First-principles data

Formula, Symmetry, System, Method, Remark, Result, experiment
CsY(SO3)2, Pa-3, -, r2SCAN, -, electronic part of the relative permittivity (εel) 3.03; lowest optical phonon frequency at Γ 41 cm^-1; highest zone-centre phonon wavenumber with the longitudinal-optical (LO) correction 1036 cm^-1, -
NaSrAg2P2, P-3m1, -, PBEsol, -, 300 K nanowire resistivity for a square cross section 8 nm on a side 25.3 μΩ-cm, -
ordered Sr0.75Ca0.25, Pm-3m, -, PBEsol, -, formation energy 0.01 eV atom⁻¹, -
CaZn2AsP, Pnma, -, r2SCAN, -, calculated E_gap 0.89 eV, -
corundum-type Ti2O3, R-3c, element: Ti, PBEsol, -, main component Vzz of the titanium EFG tensor -1.95 10²¹ V/m²; Ti quadrupolar asymmetry parameter ηQ 0.00; CQ(⁴⁹Ti) 11.63 MHz; frequency of ⁴⁹Ti's highest NQR line 2.49 MHz, -
Ti2PtH2, I4/mmm, -, r2SCAN, the magnetic order is undecided, net spin moment 0.19 μB/atom, -
NaW2O6, P4/mmm, -, r2SCAN, -, mean atomic volume 12.5 Å³/atom, -
AgAu5, P4/mmm, -, r2SCAN, -, density 17.29 g cm⁻³; energy relative to competing phases 14 meV/atom; atomization energy per atom 3.36 eV atom⁻¹; density of states at the Fermi level 0.27 per eV per atom, -
ordered Hg0.25Cd0.75Se, C2/m, -, r²SCAN+rVV10, -, mean atomic volume 26.6 Å³/atom, -
BrCl, P3121, -, r²SCAN+D4, -, density 3.15 g cm⁻³; energy relative to competing phases 22 meV/atom, -
AlPS4, P-42c, -, r2SCAN, -, mean atomic volume 25.6 Å³/atom, AlPS4 (P222): volume 23.99 Å³/atom (diffraction)
PtGeS, P213, -, r2SCAN, -, mean atomic volume 17.1 Å³/atom, -